DFT results

Task: estimate the hybrid DFT (HSE06) result for MgNbTeO<sub>6</sub> in P-31c.
Answer: calculated least direct gap 2.13 eV

Q: What does hybrid DFT (HSE06) give for ilmenite CoMnO<sub>3</sub>?
A: The calculated least direct gap is 2.35 eV.

Task: estimate the r2SCAN+rVV10 result for Rb<sub>3</sub>Sb<sub>2</sub>Br<sub>9</sub> in P-3m1.
Answer: calculated least direct gap 1.97 eV and calculated band gap with spin-orbit coupling 1.86 eV
In experiments on Rb3Sb2Br9 (P-3m1), the optical gap is 2.48 eV (at an unstated temperature).

Task: estimate the hybrid DFT (HSE06) result for CuScSe<sub>2</sub> in Pnma.
Answer: calculated least direct gap 1.93 eV and calculated band gap with spin-orbit coupling 1.70 eV

Q: What does r2SCAN+rVV10 give for RbMgInAs<sub>2</sub> in C2/m?
A: The calculated least direct gap is 0.98 eV.

Task: estimate the hybrid DFT (HSE06) result for C10H10AgF6N4PS in P21212.
Answer: calculated least direct gap 4.04 eV and calculated band gap with spin-orbit coupling 3.98 eV

Q: What does hybrid DFT (HSE06) give for SrMgZnF<sub>6</sub> in P-31c?
A: The calculated least direct gap is 7.86 eV and the calculated band gap with spin-orbit coupling is 7.85 eV.

Task: estimate the hybrid DFT (HSE06) result for Na<sub>3</sub>AlP<sub>2</sub> in Ibam.
Answer: calculated least direct gap 2.34 eV and calculated band gap with spin-orbit coupling 2.19 eV

Task: estimate the hybrid DFT (HSE06) result for Mn<sub>3</sub>O<sub>4</sub>F<sub>2</sub> in P1.
Answer: calculated least direct gap 1.71 eV

Q: What does hybrid DFT (HSE06) give for SrLa<sub>2</sub>WO<sub>7</sub> in P2<sub>1</sub>/c?
A: The calculated least direct gap is 4.57 eV, the calculated band gap with spin-orbit coupling is 4.45 eV and the calculated least direct gap with spin-orbit coupling is 4.51 eV.

Q: What does hybrid DFT (HSE06) give for rock-salt RbH in Fm-3m?
A: The calculated least direct gap is 3.90 eV and the calculated band gap with spin-orbit coupling is 3.90 eV.
In the lab, it shows an optical gap of 4.91 eV (at an unstated temperature, by optical transmission).

Task: estimate the hybrid DFT (HSE06) result for BaPdF<sub>6</sub> in R-3m.
Answer: calculated least direct gap 4.36 eV and calculated band gap with spin-orbit coupling 4.28 eV

Q: What does hybrid DFT (HSE06) give for NaP<sub>3</sub>O<sub>8</sub> in C2/m?
A: The calculated least direct gap is 6.73 eV and the calculated band gap with spin-orbit coupling is 6.66 eV.

Q: What does hybrid DFT (HSE06) give for AgP<sub>3</sub>Se<sub>6</sub> in C2?
A: The calculated least direct gap is 1.82 eV and the calculated band gap with spin-orbit coupling is 1.39 eV.

Q: What does hybrid DFT (HSE06) give for Zn<sub>2</sub>MnF<sub>6</sub> in R3?
A: The calculated least direct gap is 4.08 eV.

Q: What does r2SCAN+rVV10 give for Cs<sub>3</sub>AuS<sub>2</sub> in R-3c?
A: The calculated least direct gap is 2.53 eV and the calculated band gap with spin-orbit coupling is 2.45 eV.